rhombohedral potassium bismuth sulfide (R-3m, #166)
functional: MACE-MPA-0 (machine-learned potential)
volume: 27.9 Å³/atom
experimental value: volume 27.18 Å³/atom (293 K, diffraction)

monoclinic ordered Al1.5Ga0.5O3 (Cm, #8), Ge-on-Ga substitution (Ge_Ga), 1/4 substitution
functional: DFT-r2SCAN
net spin moment of the cell: 1 μB
largest spin moment on one atom: 0.210 μB

(11-20) rhombohedral ordered In0.6Al0.4P surface (R3m, #160), 6.1 Å thick film
functional: DFT-PBE
electron affinity: 4.72 eV

YInAl2N4 (R3m)
functional: DFT-PBEsol
lattice constant a: 3.140 Å
lattice constant c: 30.57 Å
density: 5.987 g/cm³
mean distance to the nearest neighbour: 2.184 Å
shortest distance between two atoms: 2.111 Å